formula  symmetry  system  theory  remark  result  lab value
Rb1 Sc1 Te2  No. 194  -  DFT (PBEsol)  -  formation enthalpy -1.23 eV/atom  -
pyrochlore Lu2V2O7  No. 227  at 9 GPa  HSE06 hybrid DFT  -  maximum local spin moment 0.867 Bohr magnetons  Lu2V2O7 (Fd-3m) at ambient pressure: ordered moment 0.97 μB (powder, for V, 5 K, SQUID saturation moment per V)
Au2 Ca2 F2 Se1 Te1  No. 99  -  r2SCAN meta-GGA  -  formation enthalpy -1.99 eV/atom  -
As1 Cl1 Se1  No. 156  under biaxial strain of +1.5% in the (0001) plane  DFT-LDA  -  lowest optical-branch frequency at the BZ center (negative for an imaginary mode) 113.8 cm-1  -
Al2 H2 S1 Se1  No. 1  -  MACE-MPA-0+D3(BJ) (machine-learned potential)  -  formation enthalpy -0.55 eV/atom  -
aluminum niobate  No. 13  -  DFT-LDA  doubtful  reciprocal of the direction-averaged inverse hole effective mass 2.013 m0  -
InGa5P3As3  P3m1  -  PET-OMat-S (machine-learned potential)  -  single-crystal elastic constant C44 32.54 GPa; polycrystalline Poisson's ratio ν (Hill average) 0.251; empirical Vickers hardness estimate 5.702 GPa; polycrystalline longitudinal elastic wave velocity v_l 4.942 km s⁻¹; v_t (polycrystal) 2.849 km s⁻¹; Debye temperature from elastic constants 330.1 K  -
As2 Cd2 Ge1 P2 Si1  No. 5  -  DFT (PBEsol)  doubtful  mean electronic dielectric constant ε_∞ 13.61; long-wavelength index of refraction (isotropic average) 3.688  -
CdZnTe2  R3m  +4.5% shear strain between [1-100] and [0001]  DD-r²SCANH  -  calculated VBM–CBM gap 1.72 eV  -
Cd4 Co1  No. 87  -  HSE06 hybrid DFT  without LO-TO splitting  highest phonon wavenumber at q = 0 (without LO–TO splitting) 195 cm-1  -
ordered Mg0.4Cd0.6S  No. 44  under biaxial strain of -1% in the (100) plane  r²SCAN+D3(BJ)-ATM  -  atomic volume 23.7 Å^3/atom  -
Au3 Ta1 Zn2  No. 123  -  r²SCAN+SOC  -  average DOS within approximately ±0.2 eV of the Fermi level 0.333 states/eV per atom  -
Mg1 Rh2 Y2  No. 71  at 3 GPa  optPBE-vdW  -  average DOS within approximately ±0.2 eV of the Fermi level 0.532 states/eV per atom  -
rock-salt titanium nitride  -  under biaxial strain of +1% in the (111) plane  HSE06 hybrid DFT  -  lowest optical-branch frequency at the BZ center (negative for an imaginary mode) 532.0 cm-1  -
Cs2Rb2K3NaS4  Fmm2  -  DFT-LDA  -  electron band mass 0.29 m0  -
Al1 Pt3 Sc2  No. 166  -  rMS-RPBEl  -  formation enthalpy -1.22 eV/atom  -
gamma′-trinickel aluminide  No. 221  -  DFT-LDA  -  atomic volume 10.5 Å^3/atom  -
Al1 Bi2 Cr1 O6  No. 146  at the lattice parameters of Bi2CrGaO6  HSE06 hybrid DFT  -  net magnetization 0.30 μB per atom  -
N1 Nb1 Zr2  No. 194  -  HSE06 hybrid DFT  -  average DOS within approximately ±0.2 eV of the Fermi level 0.710 states/eV per atom  -
selenium disulfide  No. 5  -  r²SCAN+D3(BJ)  -  unit-cell parameter a 7.702 Å; lattice parameter c 4.595 Å; crystal density 3.098 g/cm³; nearest-neighbor distance averaged over all atoms 2.109 Å; lattice angle β of the conventional cell 91.16 degrees; minimum first-shell distance around Se 2.234 Å  -
Br2 I1 K1  No. 166  -  DFT (PBEsol)  without LO-TO splitting  highest phonon wavenumber at q = 0 (without LO–TO splitting) 164 cm-1  -
Ag1 In1 Sr1  No. 44  under biaxial strain of -2.25% in the (001) plane  DFT (PBEsol)  -  atomic volume 25.9 Å^3/atom  -
Cd2Hg2SeS2Te  Pm  -  DFT (PBEsol)  -  incompressibility 52 GPa  -
SrPd7  Fm-3m  -  DFT (PBEsol)  -  incompressibility 149 GPa  -
ordered Mg0.5Cd0.5O  No. 166  under biaxial strain of +1% in the (0001) plane  r2SCAN meta-GGA  -  atomic volume 11.4 Å^3/atom  -
Cl2 Fe2 O1 S2 Sr2  No. 139  uniaxial [001] strain of +2%, laterally clamped  MACE-MPA-0 (machine-learned potential)  -  lowest optical-branch frequency at the BZ center (negative for an imaginary mode) -80.87 cm-1  -
Ag2Al2TeSe3  Pm  -  HSE06 hybrid DFT  doubtful: it includes the strain energy of another functional's geometry  mixing enthalpy with respect to Pmn21 AgAlTe2 and Pmn21 AgAlSe2 9.615 meV atom⁻¹  -
Li3LaSb2  P-3m1  -  DFT (PBEsol)  -  atomic volume 22.3 Å^3/atom  -
Ti2VB2  P4/mbm  -  BEEF-vdW  -  formation enthalpy -0.63 eV/atom  -
C5 Mo2 Si3  No. 160  -0.5% strain applied along the [0001] axis  r2SCAN meta-GGA  -  mean transverse strain ε_trans 0.103 %  -
Ag2 Ca1 P2 Sr1  No. 164  -  PET-MAD-S 1.6 (machine-learned potential)  -  lowest optical-branch frequency at the BZ center (negative for an imaginary mode) 77.21 cm-1  -
B2 La1 Ru3  No. 191  -  DFT (PBEsol)  -  intrinsic resistivity at 300 K 31.4 μΩ·cm  -